Computed values

## BaSr3Mg2P3Cl3 (space group No. 8)
r²SCAN results
remark: doubtful: it includes the strain energy of another functional's geometry
energy of mixing from Ba4Mg2P3Cl3 and Sr4Mg2P3Cl3 in the C2/m structure: -4.570 meV/atom

## Zn2GaAl2InO8 (space group C2/m)
MACE-MPA-0+D3(BJ) (machine-learned potential) results
formation energy: -2.30 eV per atom

## PdNi (space group No. 187)
MACE-MPA-0 (machine-learned potential) results
elastic constant C44: 56.58 GPa
Poisson's ratio (Hill average): 0.329
longitudinal speed of sound in a polycrystal: 4.988 km/s
transverse speed of sound in a polycrystal: 2.518 km/s
elastic Debye temperature: 354.2 K

## GeBiSbTe4 (space group No. 160)
PBE results
remark: doubtful: it includes the strain energy of another functional's geometry
formation energy: -0.15 eV per atom

## cubic aluminium nitride (space group No. 216)
PBEsol results
calculated smallest direct gap: 3.875 eV
expt.: AlN (F-43m): smallest direct gap = 5.93 eV (film, spectroscopic ellipsometry)

## B2NP(11-20) slab (space group No. 156), 5.8 Å film
PBE results
ionization potential: 5.28 eV

## Sr2ZrSnO6 (space group No. 87)
PBEsol results
volume: 13.5 Å³ per atom

## Mg2Ag (space group No. 139)
TPSS results
remark: doubtful
density of states within about 0.4 eV of the Fermi level: 0.220 states/eV per atom